First-principles data

yttrium orthovanadate (YVO4) (I41/amd), (001)-plane biaxial strain: -4.5%
functional: r2SCAN
remark: without LO-TO splitting
highest-frequency Γ mode without LO–TO splitting: 977 cm-1
experiment: unstrained YVO4 (I41/amd): highest zone-centre phonon = 890 cm⁻¹ (spontaneous Raman)

MoPt2Ag (P4/mmm)
functional: r2SCAN
formation energy per atom: -0.24 eV atom⁻¹

Ni2CuAl3 (Cmmm)
functional: PET-OMat-S (machine-learned potential)
lowest zone-center optical phonon frequency (negative if imaginary): 74.73 cm-1

WO3 (Pnma)
functional: HSE06
remark: doubtful
computed bandgap: 1.71 eV
experiment: WO3 (P21/c): band gap = 2.8 eV (n-type)

BaIrNiAg (R3m)
functional: PBEsol
lowest zone-center optical phonon frequency (negative if imaginary): 56.60 cm-1
e-ph resistivity at 300 K (I ∥ ab): 17.24 micro-ohm cm
phonon-induced electrical resistivity in the c direction at 300 K: 32.64 micro-ohm cm
λep: 0.128
electron mean free path at 300 K: 18.77 nm

Pt2NiCuAl2 (R3m), [1-100]–[11-20] shear strain: +6.75%
functional: PET-OMat-S (machine-learned potential)
E_strained − E_unstrained: 2.362 meV/atom
σ_shear: 0.659 GPa

SrZn2GaSn (Imm2)
functional: r2SCAN
K0: 55 GPa

HfMoS4 (R3m)
functional: rVV10
volume per atom: 20.3 Å³/atom

full-Heusler TaFe2Ga
functional: MACE-MPA-0 (machine-learned potential)
volume per atom: 13.2 Å³/atom

GdFe2 (Fd-3m)
functional: HSEsol
remark: not the ground state
net spin moment: 3.75 μB per atom
experiment: saturation moment per atom = 1.18 μB (C15 Laves phase)

SiSe2 (P-3m1), on the lattice of SiS2
functional: r²SCAN+D3(BJ)
mean nearest-neighbour distance: 2.380 Å
average of the 3 shortest interatomic distances from the Se site: 2.380 Å

CaMgPCl (R-3m)
functional: HSE06+D3
volume per atom: 23.8 Å³/atom